First-principles data

formula	symmetry	case	theory	remark	result	measured
TiNbSiGe	Cm	(010) face, 9.1 Å film	r²SCAN	-	specific surface energy 1.72 J/m²	-
Ti4HgPbC2	P-6m2	-	r²SCAN	-	density of states within about 0.2 eV of the Fermi energy 0.353 states/eV per atom	-
Fe₂CuPdN	P4/mmm	-	PBE	-	calculated VBM–CBM gap 0.00 eV	-
kesterite CZTSe	-	neutral point defect Vac(Cu) (site 1 of 2), 32-atom cell, from the pure elements	AM05	doubtful: it includes the strain energy of another functional's geometry	formation enthalpy 0.62 eV	-
ordered SnS₀.₅Se₁.₅	P3m1	point defect P(S), 1 in 4	HSE06	doubtful: the step to a band edge, which was taken from another method's bands, may not hold here	calculated energy separation between the highest filled and lowest empty states 0.000 eV	-
Na3Li3ZnGa2	Cm	-	PBEsol	-	average volume per atom 21.8 Å³ per atom	-
Ta₆NbRu₅Cu₂	Pm	neutral point defect Vac(Ru) (site 1 of 5), 28-atom cell	PBEsol	-	density of states within about 0.4 eV of the Fermi energy 0.651 states/eV per atom	-
ordered Sb₂S₁.₅Te₁.₅	C2/m	-	PBE	-	average volume per atom 30.6 Å³ per atom	-
FeSb2	Pnnm	(010) surface, 9.6 Å film	r²SCAN	doubtful	specific surface energy 1.10 J/m²	-
ordered MoS₁.₅Se₀.₅	P-6m2	point defect Re(Mo) (site 1 of 3), 1 in 12	PBEsol	doubtful	total spin magnetic moment of the cell 0.000 μ_B; largest atomic spin magnetic moment 0.000 μ_B	-
Ga2BP3	Pm	In substituting for Ga (site 4 of 4), 1 in 8	revPBE+D3	doubtful: it includes the strain energy of another functional's geometry	substitutional energy 0.98 eV	-
zinc antimonite (ZnSb₂O₄)	P4₂/mbc	-	HSE06	-	calculated largest spacing between adjacent energy levels near the Fermi level 3.816 eV; calculated energy separation between the highest filled and lowest empty states 3.816 eV	-
ScCu₂InO₄	P-3m1	neutral point defect Vac(In), under -1% of biaxial strain in the (0001) plane, 32-atom cell, from the pure elements	LDA	doubtful: it includes the strain energy of another functional's geometry	formation enthalpy 6.49 eV	-
rock salt lithium chloride	Fm-3m	(001) face, 12.9 Å film	PBEsol	-	specific surface energy 0.18 J/m²	-
ordered Ge₁.₅Si₁.₅N₄	R3	neutral point defect Vac(Si), 28-atom cell	r²SCAN	-	total spin magnetic moment of the cell 4 μ_B; largest atomic spin magnetic moment 0.557 μ_B	-
ZnWO4	P2/c	neutral W vacancy, 24-atom cell	PBEsol	doubtful	largest atomic spin magnetic moment 0.753 μ_B	-
Ti₂NbN₃	Immm	-	rVV10	-	density of states within about 0.2 eV of the Fermi energy 0.433 states/eV per atom	-
rock-salt PbTe	Fm-3m	-	PET-OMat-S (machine-learned potential)	-	average volume per atom 35.5 Å³ per atom	volume = 33.61 Å³/atom (298 K, diffraction)
ordered W₀.₅Mo₀.₅S₂	R3m	point defect In(Mo), 1 in 4	GFN1-xTB (tight binding)	doubtful: it relaxed to a cell whose proportions differ from the given one's by over 8%	calculated largest spacing between adjacent energy levels near the Fermi level 0.826 eV; calculated energy separation between the highest filled and lowest empty states 0.000 eV	W0.5Mo0.5S2 (R3m): optical gap = 1.87 eV (nanostructure, 1 layer, 295 K, reflectance contrast)
ordered MoSe₁.₅Te₀.₅	P3m1	point defect Bi(Se) (site 3 of 3), under -1.5% of biaxial strain in the (0001) plane, 1 in 12	r²SCAN+D3(BJ)	doubtful: it includes the strain energy of another functional's geometry	substitutional energy 2.22 eV	-
wurtzite copper(I) chloride	-	(11-20) face, 7.4 Å film	HSE06	-	calculated VBM–CBM gap 3.02 eV	bulk CuCl (γ): band gap = 3.4 eV (direct)
Co6Cu	R-3m	(11-20) surface, 4.9 Å film	PBEsol	-	workfunction 4.52 eV	-
KO4Cl	Pnma	(001) surface, 3.7 Å film	PBE+D3	-	electron affinity 1.83 eV	-
GeBiSbTe4	-	Au substituting for Ge in a sheet, 1 in 4	LDA	-	calculated largest spacing between adjacent energy levels near the Fermi level 0.381 eV; calculated energy separation between the highest filled and lowest empty states 0.000 eV	-
NaCuSe	P4/nmm	(100) face, 10.1 Å film	r²SCAN	-	ionisation energy 3.54 eV	-
SnGeSb2Te5	Cm	neutral Te interstitial, 36-atom cell, from the pure elements	PET-OMat-S (machine-learned potential)	-	formation enthalpy 0.44 eV	-
alpha-molybdenum trioxide	Pnma	two-dimensional structure, 2 layers	rev-vdW-DF2	-	effective mass of electrons 0.61 m₀	-
NbZr₃O₈	Pmm2	neutral point defect Vac(O) (site 3 of 6), 24-atom cell, from the pure elements	r²SCAN	-	formation enthalpy 5.46 eV	-
β-LiAl	Fd-3m	(110) surface, 11.2 Å film	PBEsol	-	avg. NN distance rNN 2.713 Å; film thickness (nucleus to nucleus) 9.341 Å; shortest interatomic distance d_min 2.652 Å	-
RuIr	-	(110) thin film, about 8 Å thick ({100} on the underlying cubic axes), with Ag for the outermost Ir	LDA	-	density of states within about 0.2 eV of the Fermi energy 1.223 states/eV per atom	-
MgCu2-type ScNi₂	-	neutral point defect Sc(Ni), 24-atom cell	PBEsol	-	density of states within about 0.4 eV of the Fermi energy 0.772 states/eV per atom	-
ordered Mg₀.₈Cd₀.₂S	R3m	-	PBE	-	harmonic mean of the directional hole effective masses 0.639 m₀; GH 19.27 GPa; modulus of elasticity (Hill average) 51.79 GPa; C11 87.46 GPa; C12 42.22 GPa	-